Simulation summary

In experiments on Zr (Im-3m), the volume is 23.72 Å³/atom (diffraction). Within SevenNet-0 (machine-learned potential), omega-Zr is found to have a cell volume per atom of 23.2 A^3/atom.